First-principles data

NbIrCo [No. 194]
functional: BEEF-vdW
DOS near EF (about ±0.2 eV): 0.832 states/eV per atom
G_Hill: 112.8 GPa
modulus of elasticity (Hill average): 294.8 GPa
C11: 426.9 GPa
C12: 211.1 GPa
C13: 134.2 GPa

SrS3 [No. 41], +2.4% biaxial (001) strain at constant perpendicular cell length
functional: hybrid DFT (HSE06)
mean nearest-neighbour (NN) spacing: 2.309 Å
minimum first-shell distance around Sr: 3.055 Å
longest Sr bond length in the first coordination shell: 3.588 Å

IrSi4O10 [No. 130]
functional: r²SCAN+rVV10
magnetic moment: 0.20 μB/atom

TiAu3 [Pm-3m]
functional: r²SCAN+rVV10
magnetic moment: 0.50 μB/atom

NbRu4Ge3 [No. 47]
functional: PET-MAD-S 1.6 (machine-learned potential)
G_Hill: 74.66 GPa
modulus of elasticity (Hill average): 198.7 GPa
VRH Poisson's ratio: 0.331
longitudinal acoustic velocity (polycrystalline average): 5.326 km/s
transverse sound velocity vt of the polycrystalline aggregate: 2.678 km/s
Debye temperature from elastic constants: 368.7 K

C3H3IN2O3 [P21/m]
functional: rVV10
E_form: -0.13 eV atom⁻¹

Mg6CdAl [No. 123]
functional: DFT (r2SCAN)
atomic volume: 21.0 A^3/atom

C14H8Se2 [No. 14]
functional: HLE17
remark: doubtful
hole eff. mass (directional harmonic avg.): 3.573 m_e

Hf4CdGaN2 [P-6m2]
functional: mBEEF
E_form: -1.09 eV atom⁻¹

Sc2BiSbO8 [No. 65]
functional: DFT (r2SCAN)
bulk modulus B: 179 GPa

Cu3Ga2 [No. 164]
functional: PET-MAD-S 1.6 (machine-learned potential)
atomic volume: 14.0 A^3/atom

AlMo8 [No. 139]
functional: SG4
calculated energy band gap: 0.00 eV

MgCu2SiSe4 [I-42m]
functional: rev-vdW-DF2
E_form: -0.53 eV atom⁻¹

Mg6SnO8 [Fm-3m], -0.75% biaxial strain in the (001) plane
functional: DFT (r2SCAN)
calculated min. direct gap: 4.678 eV

CdSiCl6 [No. 148]
functional: DFT (r2SCAN)
electron effective mass: 0.50 m_e

Ti4PtSe10 [No. 164]
functional: HSE06+D3(BJ)
remark: doubtful
calculated energy band gap: 0.25 eV

Cu2ZnPbS4 [No. 111]
functional: DFT (r2SCAN)
E_form: -0.48 eV atom⁻¹

Ti2Nb2NiAl7 [No. 44]
functional: PET-OMat-S (machine-learned potential)
G_Hill: 69.61 GPa
modulus of elasticity (Hill average): 175.5 GPa
VRH Poisson's ratio: 0.261
longitudinal acoustic velocity (polycrystalline average): 6.769 km/s
transverse sound velocity vt of the polycrystalline aggregate: 3.850 km/s
Debye temperature from elastic constants: 510.0 K

C18H19F2FeN6O3S2 [No. 9]
functional: rVV10
crystallographic density Dx: 1.674 g/cm^3
mean nearest-neighbour (NN) spacing: 1.199 Å
conventional-cell β: 91.58 degrees
F-site bond distance averaged over the first neighbor shell: 1.379 Å

ordered Sc2S0.5Se2.5 [No. 12]
functional: DFT-PBEsol
DOS near EF (about ±0.2 eV): 0.155 states/eV per atom

KTlPb2Br6 [No. 146]
functional: hybrid DFT (HSE06)
calculated min. direct gap: 3.183 eV
median energy of optical transitions: 6.472 eV

CdZnSe2 [Amm2]
functional: OFR2
calculated energy band gap: 0.00 eV
experimental value: CdZnSe2 (alloy, F-43m): band gap 2.1 eV (experimental value quoted from Adachi's 2009 compilation)

NbV5C4 [No. 83]
functional: AM05
remark: doubtful: it includes the strain energy of another functional's geometry
E_form: -0.32 eV atom⁻¹

CuGaSi2O6 [R3], at 20 GPa
functional: hybrid DFT (HSE06)
a: 4.650 Å
c-axis length: 13.18 Å
crystallographic density Dx: 5.763 g/cm^3
mean nearest-neighbour (NN) spacing: 1.769 Å
minimum first-shell distance around Ga: 1.893 Å
longest Ga bond length in the first coordination shell: 2.050 Å

Hf3Sc3CoSb2 [No. 189]
functional: DFT (LDA)
E_form: -0.62 eV atom⁻¹

BaSrGa4O8 [P1], on the lattice of BaSrAl4O8
functional: HSE06+BSE
n at 589 nm including e–h interaction: 1.926

A7 P [No. 166], +1% uniaxial strain parallel to [1-100]
functional: DFT (r2SCAN)
DOS near EF (about ±0.2 eV): 0.131 states/eV per atom

HfZr4C4N [No. 139]
functional: DFT (LDA)
DOS near EF (about ±0.2 eV): 0.165 states/eV per atom

Sr2PdGa3 [No. 194]
functional: PET-MAD-S 1.6 (machine-learned potential)
bulk modulus B: 52 GPa

NiHf [No. 166]
functional: N12-SX
calculated energy band gap: 0.00 eV

MnMoAs2 [No. 31], collinear uudd ordering
functional: hybrid DFT (HSE06)
largest local magnetic moment (spin contribution): 3.668 Bohr magnetons

L12 PdCu3 [No. 221]
functional: OFR2
atomic volume: 12.2 A^3/atom
experimental value: volume 12.56 Å³/atom (diffraction)